MgO [Fm-3m], -0.5% biaxial strain in the (001) plane by rigid-ion Morse (force field) => volume 9.5 Å³/atom [measured: unstrained MgO (Fm-3m): volume 9.34 Å³/atom (diffraction)]
oldhamite (CaS), under 4 GPa by PBEsol => volume 21.2 Å³/atom [measured: CaS (Fm-3m) at ambient pressure: volume 23.03 Å³/atom (diffraction)]